First-principles data

cubic germanium monotelluride (Fm-3m, #225) by PBEsol+SOC -> volume 25.9 Å³ per atom [measured: volume = 27.16 Å³/atom (diffraction)]
KLaHf2O6 (P4/mmm, #123) by DFT (PBEsol) -> volume 13.6 Å³ per atom
AgInSn2 (P-6m2, #187) by SCAN -> volume 25.7 Å³ per atom
Cs2CuF6 (Fm-3m, #225), -1.5% equibiaxial strain in (001) by DFT (PBEsol) (remark: doubtful) -> volume 19.1 Å³ per atom [measured: unstrained Cs2CuF6 (Fm-3m): volume = 19.41 Å³/atom (diffraction)]